{"formula": "NbS2IBr", "sg": "P-1, No. 2", "xc": "rVV10", "lowest optical phonon at the zone centre (negative if imaginary) [cm⁻¹]": 60.73}
{"formula": "MgSnP2", "sg": "I-42d, No. 122", "xc": "HSE06", "calculated band gap [eV]": 2.10}
{"formula": "In3PAs2", "sg": "Imm2", "xc": "GFN1-xTB (tight binding)", "lowest optical phonon at the zone centre (negative if imaginary) [cm⁻¹]": 26.27}
{"formula": "BeS (beryllium sulfide)", "sg": "P-3m1, No. 164", "case": "-3% biaxial strain in the (0001) plane, other dimensions held", "xc": "HSE06+D3", "mean distance to the nearest neighbour [Å]": 2.033, "shortest distance from Be to its first shell of neighbours [Å]": 2.033, "longest distance from Be to its first shell of neighbours [Å]": 2.186}
{"formula": "RbKAs2F8", "sg": "C2, No. 5", "xc": "SevenNet-l3i5 (machine-learned potential)", "elastic Debye temperature [K]": 152.5}
{"formula": "Cd2Zn3S4Se", "sg": "I-4m2, No. 119", "xc": "HSE06", "lowest optical phonon at the zone centre (negative if imaginary) [cm⁻¹]": 38.84}
{"formula": "Cs2LiScCl6", "sg": "P-3m1, No. 164", "xc": "r²SCAN+SOC", "remark": "doubtful: it includes the strain energy of another functional's geometry", "formation energy [eV per atom]": -2.38}
{"formula": "Ti2MoRuN2", "sg": "Imm2", "xc": "optPBE-vdW", "volume [Å³ per atom]": 12.1}
{"formula": "TaNbAsP", "sg": "Pc, No. 7", "case": "+1% biaxial strain in the (010) plane", "xc": "PBEsol", "remark": "without LO-TO splitting", "highest zone-center phonon frequency [cm⁻¹]": 371}
{"formula": "BaGeF4", "sg": "Amm2, No. 38", "xc": "PBEsol", "shear modulus (Hill average) [GPa]": 13.78, "Young's modulus (Hill average) [GPa]": 37.34, "Poisson's ratio (Hill average)": 0.355, "longitudinal speed of sound in a polycrystal [km/s]": 3.717, "transverse speed of sound in a polycrystal [km/s]": 1.761}
{"formula": "bixbyite indium oxide", "case": "+2.4% biaxial strain in the (001) plane, other dimensions held", "xc": "r²SCAN+D4", "mean electronic relative permittivity": 4.502, "long-wavelength refractive index (mean over directions)": 2.122, "observed": "unstrained In2O3 (Ia-3): electronic permittivity 4.08 (single crystal), refractive index 2.1"}
{"formula": "zinc-blende cadmium selenide", "sg": "F-43m, No. 216", "case": "-3% biaxial strain in the (110) plane", "xc": "HSE06", "density [g/cm³]": 5.654, "mean distance to the nearest neighbour [Å]": 2.628, "shortest distance from Cd to its first shell of neighbours [Å]": 2.628, "longest distance from Cd to its first shell of neighbours [Å]": 2.645, "strain normal to the (110) plane [%]": 3.038, "observed": "unstrained CdSe (zinc blende, F-43m): density 5.66 g/cm³"}
{"formula": "rock-salt gallium nitride", "sg": "Fm-3m, No. 225", "xc": "LDA", "volume [Å³ per atom]": 9.1, "observed": "GaN (P63mc): volume 11.52 Å³/atom (diffraction)"}
{"formula": "TaAgAl", "sg": "I4mm", "case": "on the lattice of TaPtAl", "xc": "rev-vdW-DF2", "density of states within about 0.2 eV of the Fermi level [states/eV per atom]": 0.454, "mean Fermi velocity [10⁵ m/s]": 4.403}
{"formula": "Mg2HgZn3O6", "sg": "P3m1, No. 156", "xc": "SevenNet-l3i5 (machine-learned potential)", "volume [Å³ per atom]": 13.2}
{"formula": "Pb2SnZnSe4", "sg": "Pm, No. 6", "case": "on the lattice of Pb2SnZnS4", "xc": "r2SCAN", "remark": "without LO-TO splitting", "highest zone-center phonon frequency [cm⁻¹]": 218}
{"formula": "BaSbO3", "sg": "R-3, No. 148", "xc": "BEEF-vdW", "lowest optical phonon at the zone centre (negative if imaginary) [cm⁻¹]": 18.78}
{"formula": "AuInTeSe", "sg": "P1, No. 1", "xc": "PBEsol", "remark": "doubtful", "mean electronic relative permittivity": 12.94, "long-wavelength refractive index (mean over directions)": 3.598}
{"formula": "Co2PtPdSi2", "sg": "P4mm", "case": "+2.25% uniaxial strain along [110]", "xc": "vdW-DF-cx", "volume [Å³ per atom]": 12.6}
{"formula": "K3LuNb2O8", "sg": "P-3m1, No. 164", "xc": "SevenNet-0 (machine-learned potential)", "elastic constant C11 [GPa]": 71.75, "elastic constant C12 [GPa]": 48.24, "elastic constant C13 [GPa]": 9.05, "elastic constant C33 [GPa]": 70.44, "elastic constant C44 [GPa]": 2.44}
{"formula": "Sr2Ni2Ru2Si3Ge", "sg": "C2", "xc": "PBEsol", "remark": "without LO-TO splitting", "highest zone-center phonon frequency [cm⁻¹]": 410}
{"formula": "Ca2Ti3O8", "sg": "C2/m, No. 12", "case": "at 15 GPa", "xc": "HSE06", "calculated band gap [eV]": 4.51}
{"formula": "Zr2HfS2Se4", "sg": "P3m1, No. 156", "xc": "TASK", "hole mass (harmonic mean over directions) [m_e]": 0.332}
{"formula": "Mo2SSe2Te", "sg": "R3m, No. 160", "case": "-1.2% biaxial strain in the (0001) plane", "xc": "rVV10", "lowest optical phonon at the zone centre (negative if imaginary) [cm⁻¹]": 25.63}
{"formula": "CaZrP2O8", "sg": "P-3m1", "xc": "SCAN", "remark": "doubtful", "hole mass (harmonic mean over directions) [m_e]": 2.722}
{"formula": "Li2SiSe3", "sg": "Cc, No. 9", "case": "on the lattice of Li2SiS3", "xc": "PBEsol", "lowest optical phonon at the zone centre (negative if imaginary) [cm⁻¹]": 41.76, "mean electronic relative permittivity": 5.953, "long-wavelength refractive index (mean over directions)": 2.440}
{"formula": "SrGa2Si2", "sg": "P-3m1, No. 164", "xc": "r2SCAN", "formation energy [eV per atom]": -0.28}
{"formula": "Sn3Si3N8", "sg": "R-3m, No. 166", "xc": "HISS+SOC", "transverse speed of sound in a polycrystal [km/s]": 5.105, "elastic Debye temperature [K]": 775.6}
{"formula": "ZrCu2Ni2Ga", "sg": "Imm2, No. 44", "case": "-0.5% biaxial strain in the (001) plane", "xc": "PBEsol", "volume [Å³ per atom]": 13.0}
{"formula": "Zr5Al", "sg": "Cmmm, No. 65", "xc": "r2SCAN", "density of states within about 0.2 eV of the Fermi level [states/eV per atom]": 1.032}
{"formula": "TaV2C2", "sg": "R-3m, No. 166", "xc": "AM05", "volume [Å³ per atom]": 10.9}
{"formula": "Sr2BN2I", "sg": "R-3m, No. 166", "xc": "BEEF-vdW", "formation energy [eV per atom]": -1.40}